DFT results

According to HISS, hexagonal Sc2GeTe (P63/mmc, no. 194) has an average DOS within approximately ±0.2 eV of the Fermi level of 0.084 states/eV per atom. According to r2SCAN, Sc2TeSe (P-6m2) (+1.5% uniaxial strain along [0001]) has an average DOS within approximately ±0.2 eV of the Fermi level of 0.667 states/eV per atom, an average vF of 3.055 10⁵ m/s, an orientationally averaged unscreened plasma frequency of 2.831 eV, an ωp (basal plane) of 2.709 eV, a c-axis Drude plasma frequency of 3.060 eV and a direction-averaged resistivity scaling figure of merit (ρ0λ) of 22.38 10⁻¹⁶ Ω m². According to LDA (VWN), hexagonal LaCuSb (P-6m2, no. 187) (lattice parameters set to LaPtSb values) has an average DOS within approximately ±0.2 eV of the Fermi level of 0.883 states/eV per atom and an average vF of 2.929 10⁵ m/s. According to LDA, BaMgCu2P2 (P-3m1) has an average DOS within approximately ±0.2 eV of the Fermi level of 0.077 states/eV per atom. At the WC+SOC level, tetragonal Ca2Pd (I4/mmm, no. 139) (remark: doubtful) shows an average DOS within approximately ±0.2 eV of the Fermi level of 0.588 states/eV per atom. At the PBEsol level, B19 MoRh shows an average DOS within approximately ±0.2 eV of the Fermi level of 0.764 states/eV per atom, an average vF of 5.105 10⁵ m/s, a VRH shear modulus G of 151.1 GPa, a modulus of elasticity (Hill average) of 387.3 GPa, a polycrystalline Poisson's ratio ν (Hill average) of 0.282 and a polycrystalline longitudinal elastic wave velocity vl of 6.554 km s⁻¹. At the vdW-DF-cx level, GaAl3N2As2 (P3m1) (on the lattice of GaAl3N2P2) shows an average DOS within approximately ±0.2 eV of the Fermi level of 0.075 states/eV per atom. At the r²SCAN+SOC level, orthorhombic niobium digermanide (NbGe2) (Fddd, no. 70) shows an average DOS within approximately ±0.2 eV of the Fermi level of 0.340 states/eV per atom. According to r2SCAN, Mo2BP (P63/mmc) has an average DOS within approximately ±0.2 eV of the Fermi level of 0.557 states/eV per atom. At the r2SCAN level, Hf3ZrN4 (Cmmm) shows an average DOS within approximately ±0.2 eV of the Fermi level of 0.307 states/eV per atom. At the HSE12s level, fct CoPt shows an average DOS within approximately ±0.2 eV of the Fermi level of 0.307 states/eV per atom, a near-EF spin polarization of -29.75 % and a maximum atom-resolved spin moment of 2.518 μ_B. When it is measured, the ordered moment is 1.7 μB (for Co, on a powder). At the r2SCAN level, Hf3TiCN3 (Immm) shows an average DOS within approximately ±0.2 eV of the Fermi level of 0.293 states/eV per atom. At the HSE06 level, tetragonal BaLa2Zn3 (P4/mmm, no. 123) shows an average DOS within approximately ±0.2 eV of the Fermi level of 0.629 states/eV per atom. At the WC level, tetragonal Hf3ZrC2N2 (P4mm, no. 99) (lattice parameters set to Hf3TiC2N2 values) shows an average DOS within approximately ±0.2 eV of the Fermi level of 0.195 states/eV per atom. According to LDA, hexagonal SrPdSb (P-6m2, no. 187) has an average DOS within approximately ±0.2 eV of the Fermi level of 0.501 states/eV per atom and an average vF of 5.877 10⁵ m/s. At the BLYP+SOC level, monoclinic RhCo3Pt2 (P2/m, no. 10) shows an average DOS within approximately ±0.2 eV of the Fermi level of 1.341 states/eV per atom, a maximum atom-resolved spin moment of 1.715 μ_B and a maximum absolute site-resolved orbital moment m_orb of 0.076 μ_B. According to revTPSS, rock-salt InP (Fm-3m) (-2.25% uniaxial strain along [111]) has an average DOS within approximately ±0.2 eV of the Fermi level of 0.515 states/eV per atom, an average vF of 7.130 10⁵ m/s, an E(ε) − E(0) of 2.885 meV/atom and a tension-positive uniaxial stress of -1.737 GPa. At the AM05 level, tetragonal ScZr3 (P4/mmm, no. 123) shows an average DOS within approximately ±0.2 eV of the Fermi level of 1.506 states/eV per atom and an average vF of 2.639 10⁵ m/s. According to PBEsol, hexagonal CrPt5 (P-62m, no. 189) (remark: not the ground state) has an average DOS within approximately ±0.2 eV of the Fermi level of 1.418 states/eV per atom, a near-EF spin polarization of 53.36 %, a VRH shear modulus G of 70.81 GPa, a modulus of elasticity (Hill average) of 194.7 GPa, an elastic stiffness coefficient c11 of 402.6 GPa and an elastic stiffness coefficient c12 of 203.2 GPa. According to HSE06, cubic Zr6In2N (Fm-3m, no. 225) has an average DOS within approximately ±0.2 eV of the Fermi level of 0.934 states/eV per atom. At the HSE06 level, trigonal Ga3AsSb2 (P-3m1, no. 164) (lattice parameters set to In3AsSb2 values) shows an average DOS within approximately ±0.2 eV of the Fermi level of 0.535 states/eV per atom. According to PBEsol, tetragonal RhIn2 (P4/mmm, no. 123) (remark: doubtful) has an average DOS within approximately ±0.2 eV of the Fermi level of 0.485 states/eV per atom. At the PBEsol+SOC level, orthorhombic Hf2SiN (Immm, no. 71) shows an average DOS within approximately ±0.2 eV of the Fermi level of 0.490 states/eV per atom. According to r2SCAN, cubic Hf4BN3 (Pm-3m, no. 221) has an average DOS within approximately ±0.2 eV of the Fermi level of 0.259 states/eV per atom, a VRH shear modulus G of 181.9 GPa, a modulus of elasticity (Hill average) of 442.0 GPa, an elastic stiffness coefficient c11 of 535.9 GPa, an elastic stiffness coefficient c12 of 119.9 GPa and an elastic stiffness coefficient c44 of 166.3 GPa. According to N12, orthorhombic BaVN3 (Cmcm, no. 63) (8 GPa) has an average DOS within approximately ±0.2 eV of the Fermi level of 0.242 states/eV per atom. At the r²SCAN+rVV10 level, tetragonal MoPt (P4/mmm, no. 123) shows an average DOS within approximately ±0.2 eV of the Fermi level of 0.828 states/eV per atom and an average vF of 4.675 10⁵ m/s. At the r²SCAN+SOC level, orthorhombic TiMoRuPt (Pmmm, no. 47) shows an average DOS within approximately ±0.2 eV of the Fermi level of 0.940 states/eV per atom and an average vF of 4.559 10⁵ m/s. According to r2SCAN, orthorhombic ZrVNb2N4 (Pmm2, no. 25) (lattice parameters set to ZrTaNb2N4 values) has an average DOS within approximately ±0.2 eV of the Fermi level of 0.468 states/eV per atom. According to LDA, tetragonal VCo3Zn2 (P4/mmm, no. 123) has an average DOS within approximately ±0.2 eV of the Fermi level of 0.595 states/eV per atom. According to r²SCAN+SOC, trigonal Pd2In3 (P-3m1, no. 164) (uniaxial strain ε = -2.4% along [0001]) has an average DOS within approximately ±0.2 eV of the Fermi level of 0.283 states/eV per atom, an E(ε) − E(0) of 4.394 meV/atom and a tension-positive uniaxial stress of -2.713 GPa. According to MS0, orthorhombic SrMgLa2 (Pmm2, no. 25) (lattice parameters set to CaMgLa2 values) has an average DOS within approximately ±0.2 eV of the Fermi level of 1.009 states/eV per atom and an average vF of 2.979 10⁵ m/s. According to HSE06, tetragonal Zr2Ta2Rh (I4/mmm, no. 139) has an average DOS within approximately ±0.2 eV of the Fermi level of 0.821 states/eV per atom.